| compound | symmetry | system | method | remark | formation energy [eV per atom] | experiment |
|---|---|---|---|---|---|---|
| Cs2GeCl2At2 | I4/mmm | - | PET-MAD-S 1.6 (machine-learned potential) | - | -1.4 | - |
| Ti3Nb3Ge2Si | P-62m, #189 | - | rSCAN | - | -0.7 | - |
| InTe | Pm-3m, #221 | - | r2SCAN | - | -0.1 | InTe (I4/mcm): formation enthalpy = -71.2 kJ/mol (298.15 K, direct synthesis in a calorimetric bomb) |
| SrCdH4F8 | F222 | - | SevenNet-0+D3(BJ) (machine-learned potential) | - | -2.3 | - |
| Pb2STe | R-3m | R-3m order with 38% unlike pairs | HSE06 | - | -0.5 | - |
| CaZnAsH | R-3m, #166 | - | r2SCAN-L | doubtful: it includes the strain energy of another functional's geometry | -0.8 | - |
| KYIn2Cl6 | R3 | - | MACE-MPA-0 (machine-learned potential) | - | -1.8 | - |
| Pd2Se3 | Cmcm, #63 | - | r2SCAN+rVV10 | - | -0.3 | - |
| Ti2ZrMoSe8 | P2/m, #10 | - | rVV10 | - | -0.9 | - |
| Y4SnAsS2 | P2/m, #10 | - | HSE06 | - | -1.7 | - |
| CrPd12Sn3 | P4/mmm, #123 | - | PBEsol | - | -0.4 | - |
| PbZrN2 | R-3m, #166 | - | PBEsol | - | -0.7 | - |
| C7H4Br2Se | P2_1/m, #11 | - | rVV10 | - | 0.1 | - |
| ordered CaHf0.5Ti0.5O3 | I4/m, #87 | - | HSE06 | - | -3.4 | - |
| RbLiHfF6 | P312 | - | HSE06 | - | -3.6 | - |
| Pt3Cu5 | P4mm, #99 | - | BLYP | doubtful: it includes the strain energy of another functional's geometry | 0.0 | - |
| K2NaLiPbO4 | Cm, #8 | - | LDA | doubtful: it includes the strain energy of another functional's geometry | -1.7 | - |
| CuInSn | R-3m, #166 | - | HSE06 | doubtful: it includes the strain energy of another functional's geometry | 0.1 | - |
| CBrAs | R3m | - | LDA | - | 1.1 | - |
| UMo4C4 | I4/m, #87 | - | SevenNet-l3i5 (machine-learned potential) | - | -0.3 | - |
| ZnAsP | R3m, #160 | - | LDA | doubtful: it includes the strain energy of another functional's geometry | 0.2 | - |
| Lu2ZnGe2 | Immm, #71 | - | r2SCAN+SOC | - | -0.7 | - |
| Ca2Ni2Al | Immm, #71 | - | LDA | doubtful: it includes the strain energy of another functional's geometry | -0.3 | - |
| MoAu3 | R-3m | - | HSE06 | - | 0.2 | - |